DFT results

compound	symmetry	case	functional	volume [Å³/atom]	experiment
Cu6SnSb	Fm-3m	-	mBEEF	14	-
Y2CSe	P6_3/mmc	-	mBEEF	20	-
Sn2S3	C2/m	-	r²SCAN+rVV10	23	Sn2S3 (Pnma): volume 23.28 Å³/atom (diffraction)
Cd2Zn2Se3Te	R3m	-	r²SCAN+rVV10	27	-
InGaSSe	Cm	-0.75% biaxial strain in the (001) plane	r²SCAN+D3(BJ)	24	-
VRu2Zn	P4/mmm	-1% uniaxial strain along [110]	r²SCAN	13	-
YMn2Zn	R3m	-	MACE-MPA-0 (machine-learned potential)	18	-
IrAgCu3	Cm	+3.6% biaxial strain in the (001) plane	r²SCAN	14	-
KBa2SbO	P4/mmm	-	r²SCAN	31	-
PdAuIn2	P-3m1	-	rSCAN	21	-
Ta2Nb3CN4	P3m1	-	GGA-PBEsol	11	-
ZrSn2S3Se3	P3m1	-	r²SCAN+D3(BJ)	24	-